DFT results

Calculations on Zn5NiO6 (space group C2/m) (+4.5% shear strain between [100] and [010]) with HSE yield a calculated band gap Eg of 2.65 eV.
With HSE06+D3(BJ), we obtain for Mo3S3Se2Te (space group Cm) (+0.75% isotropic strain within the (001) plane) a calculated band gap Eg of 1.07 eV.
With r2SCAN+rVV10, we obtain for Sr3As2P (space group P-62m) a calculated band gap Eg of 0.37 eV.
With r2SCAN+rVV10, we obtain for yttrium carbide (YC) (space group R-3m) a calculated band gap Eg of 0.00 eV.
With HSE, we obtain for stannite HgCu2SiTe4 (+2% isotropic strain within the (110) plane) a calculated band gap Eg of 0.62 eV.
Calculations on cinnabar-type HgTe with PBEsol+D3(BJ) yield a calculated band gap Eg of 0.20 eV. When HgTe (F-43m) is measured, the band gap is 0.0 eV (300 K).
Calculations on L21 Co2TiGe ((110) in-plane biaxial strain of +2%, no out-of-plane cell relaxation) with LDA yield a calculated band gap Eg of 0.00 eV.
With r2SCAN+SOC, we obtain for NbTaSi2As2 (space group P4mm) a calculated band gap Eg of 0.00 eV.
With LDA, we obtain for SrIrIn2 (space group Cmcm) a calculated band gap Eg of 0.00 eV.
Calculations on intermetallic PbSn (space group R-3m) (-3% strain applied along the [1-100] axis) with r²SCAN yield a calculated band gap Eg of 0.00 eV.
With HSEsol, we obtain for InBNP (space group R3m) a calculated band gap Eg of 0.90 eV.
With r2SCAN+SOC, we obtain for Ga2B2N2SbAs (space group Cm) a calculated band gap Eg of 0.00 eV.
Calculations on intermetallic MgHfIrAl (space group F-43m) with evGW0@r2SCAN yield a calculated band gap Eg of 1.55 eV.
Calculations on AlSiCN (space group P3m1) (external pressure of 4 GPa) with TASK yield a calculated band gap Eg of 4.46 eV.
Calculations on ordered Ga0.4Al0.6P (space group I-4m2) with r2SCAN+SOC yield a calculated band gap Eg of 1.85 eV.
Calculations on Al3Ga2PSb4 (space group R3m) (shear strain of +1.5% between the [0001] and [11-20] directions) with optB86b-vdW (remark: doubtful: the gap is so narrow that the bands may be crossed or inverted) yield a calculated band gap Eg of 0.03 eV.
With ωB97X, we obtain for K2NiF4-type Ca2SiO4 (space group I4/mmm) a calculated band gap Eg of 11.32 eV.
With HSE, we obtain for Al3AsSb2 (space group P3m1) (external pressure of 2 GPa) a calculated band gap Eg of 1.20 eV.
With HSE, we obtain for Ga3AlN2P2 (space group P3m1) a calculated band gap Eg of 0.00 eV.
With HISS, we obtain for Ga4HgAs4S (space group R3m) a calculated band gap Eg of 1.57 eV.
With HSE, we obtain for karrooite (Ti2MgO5) a calculated band gap Eg of 4.54 eV. Experiment gives it a band gap of 3.6 eV (298 K).
Calculations on In2O3 (space group R-3) (+2.25% shear strain between [11-20] and [1-100]) with HSE yield a calculated band gap Eg of 2.72 eV. Experiment gives unstrained In2O3 (Ia-3) a band gap of 2.8 eV (indirect).
With HSE, we obtain for TiMoSiGe3 (space group C2) (-2.25% isotropic strain within the (010) plane) a calculated band gap Eg of 0.00 eV.
Calculations on strontium zinc oxide (SrZnO2) (space group Cmcm) with r2SCANh yield a calculated band gap Eg of 3.57 eV. In experiments on SrZnO2 (Pnma), the band gap is 3.95 eV (nanostructure, optical absorption edge).
Calculations on thortveitite-type Sc2Si2O7 (+3% isotropic strain within the (100) plane) with DD-RSH-CAM yield a calculated band gap Eg of 8.61 eV.
With WC, we obtain for intermetallic SrNiSn3 (space group I4mm) a calculated band gap Eg of 0.00 eV. In the lab, it shows a band gap of 0 eV (a metal, no gap).
Calculations on SnSi2 (space group I-4m2) (on the lattice of GeSi2) with GGA-PBEsol yield a calculated band gap Eg of 0.00 eV.
With HSE, we obtain for Cu2NiSiS3Te (space group Cm) (remark: doubtful) a calculated band gap Eg of 0.79 eV.
With HSE, we obtain for barium indium tin hydride (BaInSnH) (space group P3m1) a calculated band gap Eg of 0.84 eV.
With LDA, we obtain for B1 CaO a calculated band gap Eg of 3.50 eV. As measured, CaO (Fm-3m) has a band gap of 7.0 eV.
Calculations on GaSb-I with HSE yield a calculated band gap Eg of 0.82 eV. In the lab, it shows a band gap of 0.72 eV (zinc blende, 300 K, optical absorption).
Calculations on zincblende BAs (+1% strain applied along the [001] axis) with HSE yield a calculated band gap Eg of 1.77 eV. Experimentally, unstrained BAs (cubic (zinc blende), F-43m) has a band gap of 1.82 eV (single crystal, 300 K, UV-visible absorption).